| Crystal | Symmetry | System | Functional | Remark | Mean atomic volume [Å³ per atom] | lab value |
|---|---|---|---|---|---|---|
| pyrochlore yttrium hafnate | - | - | WC | - | 13 | - |
| Ag3NbSe4 | No. 44 | - | PET-OMAD-S (machine-learned potential) | - | 26 | - |
| chalcopyrite lithium indium diselenide | No. 122 | - | PBEsol | - | 26 | - |
| CuF2 (copper(II) fluoride) | No. 61 | under uniaxial strain of +1% in the [100] direction | r2SCAN+D3(BJ) | - | 11 | unstrained CuF2 (P21/c): volume 11.45 Å³/atom (diffraction) |
| Be3B2O6 | No. 136 | under uniaxial strain of -1% in the [100] direction | PBEsol | - | 7 | - |
| SnGeSSe | No. 26 | - | LDA | - | 22 | - |
| Cd2SSe | No. 186 | - | PBE | - | 28 | - |
| TaMnRuAl | No. 216 | under biaxial strain of -0.5% in the (001) plane | PET-OMat-S (machine-learned potential) | - | 14 | - |
| TiO2 (titanium dioxide) | No. 227 | under biaxial strain of +0.75% in the (001) plane | Buckingham (force field) | - | 26 | unstrained TiO2 (P42/mnm): volume 10.41 Å³/atom (diffraction) |
| GaAlAsSb | No. 156 | - | PBEsol | - | 26 | - |
| TiGeO4 | No. 115 | under 8 GPa pressure | rigid-ion Morse (force field) | - | 10 | - |
| SbSCl (antimony sulfochloride) | No. 62 | - | SevenNet-0+D3(BJ) (machine-learned potential) | - | 24 | - |
| Hf2Ti3N5 | No. 166 | - | PBE | - | 10 | - |
| 2H Cu3Al martensite | - | - | EAM (force field) | doubtful: it relaxed to a cell whose proportions differ from the given one's by over 8% | 12 | - |
| La4Y2O9 | No. 12 | under biaxial strain of +1.6% in the (001) plane | LDA | - | 15 | - |
| Li2NbBiS6 | No. 148 | - | AM05 | - | 21 | - |